MgHfPd2 in Fm-3m by DFT-PBEsol => formation energy -0.70 eV per atom
Ti8NbVCo2 in I4/mmm, +2% biaxial strain in the (001) plane by HSEsol+SOC => density of states within about 0.4 eV of the Fermi level 1.126 states/eV per atom
rhombohedral GaAl3N4 in R3m by DFT-r2SCAN => lowest optical phonon at the zone centre (negative if imaginary) 131.5 cm⁻¹, mean electronic relative permittivity 4.515, long-wavelength refractive index (mean over directions) 2.125, birefringence (extraordinary less ordinary index) -0.003
orthorhombic In2Ga3P3TeSe2 in Pmm2 by DFT (LDA) => volume 24.1 Å³ per atom
orthorhombic LuCoZn in Imma, constrained to the ScCoZn lattice by DFT-r2SCAN => lowest optical phonon at the zone centre (negative if imaginary) 85.94 cm⁻¹
trigonal BaSrZn2Ge2 in P-3m1 by rSCAN => density of states within about 0.2 eV of the Fermi level 0.196 states/eV per atom
orthorhombic TiAg in Pmma, biaxially strained by +2.4% in the (010) plane by DFT-HSE06 => volume 17.8 Å³ per atom; vs measured: unstrained TiAg (P4/mmm): volume = 17.17 Å³/atom (diffraction)
monoclinic Mg2CdSc6In3 in C2/m by DFT-PBEsol (remark: doubtful: the cell and its end members may not have kept one structure) => energy of mixing from MgSc2In and CdSc2In in the P4/mmm structure 5.914 meV/atom
ScIn5N6 in P-4m2 by PET-OMat-S (machine-learned potential) => elastic constant C44 71.98 GPa, Poisson's ratio (Hill average) 0.313, longitudinal speed of sound in a polycrystal 5.593 km/s, transverse speed of sound in a polycrystal 2.917 km/s, elastic Debye temperature 386.8 K
orthorhombic Au4AgSn3 in Pmm2 by PBEsol+D3(BJ) (remark: doubtful: it includes the strain energy of another functional's geometry) => formation energy -0.09 eV per atom
tetragonal Cu2InGaS4 in I-4 by r²SCAN0 => calculated band gap 3.62 eV
thortveitite-type Y2Si2O7, biaxially strained by +1% in the (001) plane by DFT-HSE06 => calculated band gap 6.46 eV
rhombohedral Lu2AsTe in R-3m by LDA (VWN) => calculated band gap 0.00 eV
monoclinic Cs3RbPb4Br12 in Pm by r²SCAN+rVV10 (remark: doubtful: it includes the strain energy of another functional's geometry) => energy of mixing from CsPbBr3 and RbPbBr3 in the Pnma structure 0.156 meV/atom
orthorhombic MgHgTe2 in Pmn2_1 by rSCAN => volume 34.7 Å³ per atom
hexagonal YNi2In in P6_3/mmc by WC => density of states within about 0.2 eV of the Fermi level 0.694 states/eV per atom
hexagonal Zr2Si in P6_3/mmc by rSCAN => calculated band gap 0.00 eV; vs measured: Zr2Si (tetragonal, I4/mcm): band gap = 0 eV (metallic, no gap)
monoclinic InGa2BP4 in Pm by rMS-RPBEl (remark: doubtful: it includes the strain energy of another functional's geometry) => formation energy -0.13 eV per atom
rhombohedral CsClF2 in R-3m by DFT-PBEsol => calculated band gap 3.49 eV
tetragonal CaTiPd2 in P4/mmm by DFT-HSE06 => density of states within about 0.2 eV of the Fermi level 0.550 states/eV per atom
orthorhombic PdF4 in Fdd2, +2.4% (001) biaxial strain, out-of-plane dimension fixed by DFT-r2SCAN => mean distance to the nearest neighbour 1.889 Å, shortest distance from Pd to its first shell of neighbours 1.843 Å, longest distance from Pd to its first shell of neighbours 2.048 Å
tetragonal RbK2AgO2 in I4/mmm by v2-sregTM => calculated band gap 1.43 eV
Cu3AgCl4 in I-42m by DFT (LDA) => lowest optical phonon at the zone centre (negative if imaginary) 15.71 cm⁻¹
monoclinic MgTiO3 in C2/m by PET-OMAD-S (machine-learned potential) => volume 11.4 Å³ per atom; vs measured: MgTiO3 (R-3): volume = 10.26 Å³/atom (diffraction)
tetragonal LiBaN in P4_2/mmc by DFT-PBEsol => lowest optical phonon at the zone centre (negative if imaginary) 85.41 cm⁻¹
Al5PAs4 in I-4m2 by GFN1-xTB (tight binding) (remark: without LO-TO splitting) => highest zone-center phonon 411 cm⁻¹
Mg2Hg2ZnTe5 in R3m by DFT-PBEsol => formation energy -0.45 eV per atom
trigonal Sn2GeSe3 in P3m1, biaxially strained by -0.8% in the (11-20) plane by DFT-PBEsol (remark: without LO-TO splitting) => highest zone-center phonon 172 cm⁻¹
Cu, biaxially strained by +0.5% in the (110) plane by MN12-L => density of states within about 0.2 eV of the Fermi level 0.285 states/eV per atom, mean Fermi velocity 11.46 10⁵ m/s
tetragonal IrNiCu in I4mm by DFT-HSE06 => density of states within about 0.2 eV of the Fermi level 0.706 states/eV per atom, mean Fermi velocity 3.883 10⁵ m/s, shear modulus (Hill average) 85.88 GPa, Young's modulus (Hill average) 227.6 GPa, elastic constant C11 358.2 GPa, elastic constant C12 169.8 GPa
tetragonal CuHg2BSe4 in I-4 by MACE-MPA-0 (machine-learned potential) (remark: without LO-TO splitting) => highest zone-center phonon 465 cm⁻¹
ZrAlC2 in P4/mmm by DFT-r2SCAN => density of states within about 0.2 eV of the Fermi level 0.591 states/eV per atom, mean Fermi velocity 4.705 10⁵ m/s